Calculated properties

r²SCAN predicts that the (102) surface of Zn2GeSiN4 in I-4 has a surface energy of 2.23 J/m².
GW (G0W0@r2SCAN) gives Be2 Cl2 Cs1 I4 Li1 in P1, #1 a calculated band gap of 6.73 eV.
r2SCAN+rVV10 predicts that F20 Pb7 Sb2 in C2/m, #12 has a shear modulus of 22 GPa and a Young's modulus of 60 GPa.
the Bethe-Salpeter equation (on r2SCAN's bands, from G0W0's gap) gives Ca3 O7 Zr2 in Cmcm, #63 a calculated photon energy of the first bright exciton (counted from G0W0's gap) of 5.55 eV.
r²SCAN predicts that Al2 Mg1 Sc1 in P3m1, #156 has a phonon-limited resistivity at 300 K along the best direction in r2SCAN, with any correction for spin-orbit coupling of 31.58 μΩ cm and a product of density and phonon-limited resistivity at 300 K of 103.3 μΩ cm g/cm³.
r²SCAN gives the (010) surface of HoScNi in Pnma (no spin) a surface energy of 1.31 J/m².
r²SCAN predicts that Cu1 S2 Zn1 in R3m, #160 has a magnetic moment of 0.00 μB per atom.
When Ag3PS4 (Pmn21) is measured, the volume is 21.32 Å³/atom (diffraction). r2SCAN+rVV10 gives Ag3PS4 in Cm a volume of 20.9 Å³ per atom.
r²SCAN gives the (111) surface of TaFeAs in F-43m (no spin) (remark: may be polar) a surface energy of 2.26 J/m².
r²SCAN predicts that the (001) surface of CaLuHf2N4 in Imma has a surface energy of 1.33 J/m².
r2SCAN+DMFT at 600 K, paramagnetic gives Hg1 Ni1 O2 in R-3m, #166 (double counting: following, kelvin: 600) a paramagnet's gap by DMFT of 2.5 eV, a paramagnet's largest lasting local moment along one axis by DMFT of 1.86 μB and a largest instantaneous local moment along one axis by DMFT of 1.90 μB.
r²SCAN gives the (3 1 1) face of Be5 Pd1 in F-43m, #216 a surface energy of 2.31 J/m².
r²SCAN predicts that the (1 3 0) face of In1 O1 Ti3 in Cmcm, #63 has a surface energy of 1.57 J/m².
r2SCAN+U predicts that Ni3 O7 Zn1 in R-3, #148 has a bulk modulus of 123 GPa.
r2SCAN+rVV10 gives the (11-23) face of Al4 Ga1 Sb5 in R3m, #160 a surface energy of 0.84 J/m².
r²SCAN gives B6 Nb1 Ti2 in P6/mmm, #191 a phonon-limited resistivity at 300 K of 5.6 μΩ cm.
r2SCAN+U predicts that Cr2 Ge2 Ni2 O9 in P-3c1, #165 has a calculated band gap of 2.72 eV.
anisotropic Eliashberg theory in r2SCAN predicts that C2 Se1 Ti3 in P-3m1, #164 has a superconducting temperature by anisotropic Eliashberg theory in r2SCAN of 0.0 K.
r2SCAN+rVV10 predicts that PbLa2S4 in I-42d has a shear modulus of 33 GPa and a Young's modulus of 86 GPa.
r²SCAN gives Mg2OsH6 in Fm-3m a magnetic moment of 0.00 μB per atom.
HSEsol predicts that LiCaBr3Cl2 in Pnma has a formation energy of -1.56 eV per atom.
r²SCAN gives Ge1 Ir1 Pd1 in Pnma, #62 a bulk modulus of 191 GPa.
r2SCAN+rVV10 predicts that CaAl2Si2-type BaCd<sub>2</sub>As<sub>2</sub> has a bulk modulus of 53 GPa.
r2SCAN+rVV10 predicts that the (1 1 2) face of F4 Ga1 H2 K2 Na1 in I4/mmm, #139 has a surface energy of 0.45 J/m².
r2SCAN+rVV10 gives Ba1 O6 Pb1 Sn2 in R3, #146 a calculated band gap of 2.02 eV.
r²SCAN gives K2MgSb in Cmcm a density of 2.46 g/cm³, an energy above competing phases of 176 meV/atom, a cohesive energy of 1.88 eV/atom and a states at Fermi level of 0.39 per eV per atom.
HSE06+D3 gives Cs3LiZnGaSb3 in P-6 a volume of 34.9 Å³ per atom.
Experimentally, NaNbO3 (orthorhombic, Pbcm) has a density of 4.55 g/cm³. GGA-PBEsol predicts that sodium niobate (NaNbO<sub>3</sub>) in Pc, #7 has a density of 4.58 g/cm³ and an energy above competing phases of -45 meV/atom.
r²SCAN gives Ba3SrSi4 in Pmm2 a ratio of the second-greatest to the greatest of the three principal plasma energies of 0.58, a share of sunlight that a flat surface absorbs of 60 %, a transmittance of daylight through a film 10 nm thick of 38 %, a plasmonic quality −ε1/ε2 at 300 nm of 0.13, a reflectance at 300 nm of 44 % and a contrast of the reflectance between polarisations at 300 nm of 10 points.
r²SCAN gives Ta2V4O9 in P-3c1 a Debye mean of the sound speeds of 3.46 km/s, a highest sound speed in any direction of 6.54 km/s, a lowest sound speed in any direction of 2.77 km/s, an acoustic impedance of a polycrystal of 44.2 MRayl and a least lattice thermal conductivity at 300 K by Cahill's model of 1.17 W/(m K).
r²SCAN gives the (0 1 0) face of Cs2 Ga1 O1 Rb1 S2 in P2<sub>1</sub>/c, #14 a surface energy of 0.22 J/m².
r2SCAN+rVV10 gives NF<sub>3</sub>·3HF in P1, #1 a formation energy of -1.21 eV per atom.